Simulation summary

With r²SCAN, we obtain for AuBe5-type LuCu5 a mean density of states in a window of roughly ±0.4 eV centred on EF of 0.470 states/eV per atom.

Calculations on a neutral Ge vacancy (site 2 of 2) in GeSi2 (P3m1) (24-atom cell, Ge-rich) with LDA (remark: doubtful: it includes the strain energy of another functional's geometry) yield a formation energy of 2.62 eV.

Calculations on ScGe2GaTe5 (P3m1) with rVV10 yield a mean density of states in a window of roughly ±0.4 eV centred on EF of 0.390 states/eV per atom.

With PBE+D3(BJ), we obtain for SnGeSi6O16 (Fmmm) a hole effective mass (harmonic mean over directions) of 1.371 m₀.

Calculations on Ta4CN (P21/m) with LDA (remark: doubtful: it includes the strain energy of another functional's geometry) yield a formation enthalpy of -0.96 eV per atom.

With revPBE, we obtain for a N dopant on an O site in rubidium trifluoromethanolate (P21/c) (1 in 4) a total magnetization of the cell of 1 μB and a largest local spin magnetic moment μ_spin of 0.849 μB.

With HSE06@PBE, we obtain for a Sr dopant on a K site (site 1 of 4) in K6BiSbS8 (Cm) (16.7% Sr) a theoretical maximum gap around the Fermi energy of 1.006 eV, a theoretical energy separation between the highest filled and lowest empty states of 0.698 eV, a total magnetization of the cell of 0.991 μB and a largest local spin magnetic moment μ_spin of 0.132 μB.

Calculations on CaZn2Sb2 (P-3m1) with GGA-PBEsol (remark: doubtful) yield a mean density of states in a window of roughly ±0.2 eV centred on EF of 0.045 states/eV per atom.

Experimentally, LiTiS2 (P-3m1) has a volume of 16.03 Å³/atom (diffraction). With GGA-PBEsol, we obtain for 1T-LiTiS2 (P-3m1) a volume per atom of 15.4 A^3/atom.

As measured, bulk LiAsSe2 (Cc) has a band gap of 1.06 eV (powder). With r²SCAN, we obtain for a LiAsSe2(110) slab (C2/m) (16.2 Å film) (remark: doubtful: the cells may differ in a second way, such as a distortion that only some of them made, so their differences needn't come from the stated change) a theoretical minimum vertical band gap of 0.631 eV.

With HSE06@PBE, we obtain for an isolated sheet of Bi2InSbTe3Se3 a theoretical maximum gap around the Fermi energy of 1.151 eV and a theoretical energy separation between the highest filled and lowest empty states of 1.151 eV.

Calculations on Hg2Zn3S4Se (Imm2) with PET-MAD-S 1.6 (machine-learned potential) yield a lowest optical phonon frequency at Γ (imaginary shown as negative) of 16.98 1/cm.